Calculated properties

1. NbW [Pm-3m]: r2SCAN D(E) averaged from about 0.4 eV below to about 0.4 eV above EF 0.647 states/eV per atom, unscreened plasma energy averaged over polarisation directions 8.271 eV, direction-averaged ρλ 6.834 10⁻¹⁶ Ω m², ΔH_mix from the Im-3m end members Nb and W -6.422 meV/atom
2. LiTi2S4 [Fd-3m], neutral titanium vacancy (V(Ti)), 28-site supercell: GFN1-xTB (tight binding) D(E) averaged from about 0.4 eV below to about 0.4 eV above EF 0.471 states/eV per atom
3. BeZnSi2C2S2, sheet: PBE D(E) averaged from about 0.4 eV below to about 0.4 eV above EF 0.161 states/eV per atom
4. Fe4AsP [P4mm], tin dopant on an arsenic site (Sn(As)), substituted fraction x = 1/4: PBE (remark: not the ground state) D(E) averaged from about 0.4 eV below to about 0.4 eV above EF 0.967 states/eV per atom, net spin magnetic moment per cell 25.91 Bohr magnetons, highest spin magnetic moment among all atomic sites 2.480 Bohr magnetons
5. Ti4In2CN [P-3m1], neutral In vacancy, 32-atom cell: LDA D(E) averaged from about 0.4 eV below to about 0.4 eV above EF 0.530 states/eV per atom
6. NbO2, sheet: PBEsol (remark: doubtful) D(E) averaged from about 0.4 eV below to about 0.4 eV above EF 0.589 states/eV per atom
7. Ti3C2F [P-4m2], nitrogen dopant on a carbon site (N(C)), 25% N doping: LDA D(E) averaged from about 0.4 eV below to about 0.4 eV above EF 0.759 states/eV per atom
8. Hf2Al [I4/mcm]: LDA D(E) averaged from about 0.4 eV below to about 0.4 eV above EF 0.993 states/eV per atom
9. CsCl-type TiRu, tungsten dopant on a titanium site (W(Ti)), 25% W doping: LDA (remark: doubtful) D(E) averaged from about 0.4 eV below to about 0.4 eV above EF 0.792 states/eV per atom
10. InSn [Pm-3m], germanium dopant on an indium site (Ge(In)), substituted fraction x = 1/16: revPBE+D3(BJ) (remark: doubtful) D(E) averaged from about 0.4 eV below to about 0.4 eV above EF 0.427 states/eV per atom
11. Ta2Mo2S5Te3 [Cm], bromine dopant on a sulfur site (Br(S)) (site 3 of 5), substituted fraction x = 1/10: r2SCAN+SOC (remark: doubtful) D(E) averaged from about 0.4 eV below to about 0.4 eV above EF 0.342 states/eV per atom
12. In2NAs [R3m], carbon dopant on a nitrogen site (C(N)), -2% biaxial strain in the (0001) plane (indexed on the ordered cell), 1 in 7: PBE+D3(BJ) D(E) averaged from about 0.4 eV below to about 0.4 eV above EF 0.190 states/eV per atom
13. Hf2SSe2Te [P3m1], neutral Se-on-Te antisite, 24-atom cell: PBE D(E) averaged from about 0.4 eV below to about 0.4 eV above EF 0.152 states/eV per atom
14. MoSiC2 [P-4m2], boron dopant on a carbon site (B(C)), 25% B doping: TPSS D(E) averaged from about 0.4 eV below to about 0.4 eV above EF 0.562 states/eV per atom
15. vanadium aluminum carbide MAX phase [P63/mmc], mercury dopant on an aluminum site (Hg(Al)), substituted fraction x = 1/8: r2SCAN D(E) averaged from about 0.4 eV below to about 0.4 eV above EF 0.566 states/eV per atom
16. InGaBi2 [R-3m], Cd substituting for In, 1 in 7: PBE D(E) averaged from about 0.4 eV below to about 0.4 eV above EF 0.583 states/eV per atom
17. Ti3HfCN3 [P4/mmm]: PBE D(E) averaged from about 0.4 eV below to about 0.4 eV above EF 0.395 states/eV per atom
18. Be12Pt [I4/mmm], neutral carbon at an interstitial site (C(i)), 52-site supercell: PW91 D(E) averaged from about 0.4 eV below to about 0.4 eV above EF 0.167 states/eV per atom
19. Sc6CdIn [P-6m2], tungsten dopant on a scandium site (W(Sc)) (site 2 of 2), substituted fraction x = 1/18: optB88-vdW (remark: doubtful: the average over energy may be far from the value at the Fermi level itself, and can even change the other way) D(E) averaged from about 0.4 eV below to about 0.4 eV above EF 1.239 states/eV per atom
20. PbGe [F-43m]: rev-vdW-DF2 D(E) averaged from about 0.4 eV below to about 0.4 eV above EF 0.198 states/eV per atom
21. Hf2Se3Te [P3m1], neutral selenium-on-tellurium antisite (Se(Te)), 24-site supercell: PBE+D3(BJ) D(E) averaged from about 0.4 eV below to about 0.4 eV above EF 0.153 states/eV per atom
22. WMoSi4 [Cmme], neutral nitrogen at an interstitial site (N(i)), 36-site supercell: PBEsol D(E) averaged from about 0.4 eV below to about 0.4 eV above EF 0.154 states/eV per atom
23. Ge (germanium) [P63/mmc]: PBEsol (remark: doubtful) D(E) averaged from about 0.4 eV below to about 0.4 eV above EF 0.456 states/eV per atom
24. Sn2Si3C4Ge [Cm]: TPSS D(E) averaged from about 0.4 eV below to about 0.4 eV above EF 0.116 states/eV per atom
25. Ag4Al3GaO4Se4 [R3m]: PBE+D3(BJ) (remark: doubtful) D(E) averaged from about 0.4 eV below to about 0.4 eV above EF 0.239 states/eV per atom
26. TaSiC2 [P63mc], neutral carbon self-interstitial (C(i)), 32-site supercell: PBE D(E) averaged from about 0.4 eV below to about 0.4 eV above EF 0.353 states/eV per atom
27. NbMoSe3Te [P3m1], neutral Se vacancy (site 2 of 3), under +0.8% of biaxial strain in the (0001) plane (on the ordered crystal's own axes), 24-atom cell: rev-vdW-DF2 (remark: doubtful) D(E) averaged from about 0.4 eV below to about 0.4 eV above EF 0.343 states/eV per atom
28. C14 Laves phase TiFe2 [P63/mmc]: r2SCAN (remark: doubtful) D(E) averaged from about 0.4 eV below to about 0.4 eV above EF 0.717 states/eV per atom, near-EF spin polarization -11.12 %, highest spin magnetic moment among all atomic sites 2.068 Bohr magnetons [experiment: ordered moment = 1.4 μB (for Fe, the largest, on the 6h site, at 4 K)]
29. AuCu2Bi3 [P-3m1], lithium dopant on a copper site (Li(Cu)) (next to 2 Au and 6 Bi), 8.33% Li doping: PBE D(E) averaged from about 0.4 eV below to about 0.4 eV above EF 0.424 states/eV per atom
30. TiNbSiGe [Cm], neutral titanium vacancy (V(Ti)), 32-site supercell: r2SCAN D(E) averaged from about 0.4 eV below to about 0.4 eV above EF 0.465 states/eV per atom
31. Y2Al3SnSi [Cm]: PBE D(E) averaged from about 0.4 eV below to about 0.4 eV above EF 0.293 states/eV per atom
32. W3Mo2 [Fmmm], Nb substituting for W (next to 2 Mo and 6 W), 4.76% Nb: r2SCAN D(E) averaged from about 0.4 eV below to about 0.4 eV above EF 0.485 states/eV per atom